Calculated properties

B2AsSb [R3m]
functional: PET-OMAD-S (machine-learned potential)
bulk modulus: 114 GPa

InBi [Fm-3m]
functional: HSE
volume: 30 Å³ per atom
experiment: InBi (P4/nmm): volume = 29.88 Å³/atom (diffraction)

magnesium lead zinc selenide (MgPbZnSe3) [P3m1, trigonal]
functional: r²SCAN
density: 6.513 g/cm³
mean distance to the nearest neighbour: 2.771 Å
lattice constant a: 3.970 Å
lattice constant c: 9.973 Å
mean distance from the Pb site to its 6 nearest neighbours: 3.045 Å

barium lead titanium oxide (Ba2PbTiO6) [Fm-3m, cubic], (001)-plane biaxial strain: +2%
functional: GGA-PBEsol
remark: doubtful
mean electron mass: 0.36 electron masses

triiron boride [I-42m, tetragonal], (001)-plane biaxial strain: +3%
functional: GGA-PBEsol
net moment: 1.4 μB per atom

C6H4F4Br2Bi2 [P-1, triclinic]
functional: r2SCAN+D3(BJ)-ATM
remark: without LO-TO splitting
top optical phonon: 3087 cm⁻¹

AgTaI6 [C2/m], on the lattice of NaTaI6
functional: PBE0
calculated band gap: 1.7 eV

Ni-Ag-Cu compound Ni3AgCu4 [P2/m, monoclinic]
functional: GGA-PBEsol
density: 9.620 g/cm³
mean distance to the nearest neighbour: 2.486 Å
lattice constant a: 5.160 Å
lattice constant b: 2.572 Å
lattice constant c: 6.999 Å
β of the conventional cell: 90.28 °

Hf-Fe-Ir compound Hf3FeIr2 [P4/mmm, tetragonal]
functional: PET-OMat-S (machine-learned potential)
volume: 17 Å³ per atom

In2Al2NAs3 [Amm2, orthorhombic], +2.25% [100]/[001] shear strain
functional: r²SCAN
energy relative to the unstrained cell: 1.423 meV/atom
shear stress: 0.944 GPa

Cd6SSe4Te [P3m1, trigonal]
functional: PBEsol+D3
calculated band gap: 0.0 eV

ordered MgSe0.5S0.5 [P-4m2, tetragonal], -3% [100] uniaxial strain
functional: GGA-PBEsol
volume: 24 Å³ per atom